| Formula | Symmetry | System | Theory | Volume [A^3/atom] | measured |
|---|---|---|---|---|---|
| ordered Hf₀.₅Zr₀.₅O₂ | P4̄2₁m | - | PBE | 12.9 | - |
| ordered Mg₀.₅Zn₀.₅O | P3̄m1 | ε_[112̄0] = -2.4%, uniaxial | r²SCAN | 9.4 | - |
| ordered Ba₀.₅Sr₀.₅TiO₃ | Fm3̄m | - | LDA | 11.9 | - |
| body-centered tetragonal ZnO | - | - | PBE+D3(BJ) | 12.6 | ZnO (P63mc): volume 11.90 Å³/atom (298 K, diffraction) |
| NaCuTa₂O₆ | R3 | under 2 GPa pressure | PET-OMAD-S+D3(BJ) (machine-learned potential) | 11.0 | - |
| 8H-SiC | - | +0.8% equibiaxial strain in (0001) | MACE-MPA-0 (machine-learned potential) | 10.7 | unstrained SiC (8-layer polytype, P63mc): volume 10.34 Å³/atom (diffraction) |
| ordered Cd₀.₇₅Hg₀.₂₅S₀.₇₅Se₀.₂₅ | Pm | ε_[001] = +3%, uniaxial | Stillinger-Weber (force field) | 26.0 | - |
| Ni2CuSn | P-6m2 | - | PBE | 15.6 | Ni2CuSn (Fm-3m): volume 13.05 Å³/atom (diffraction) |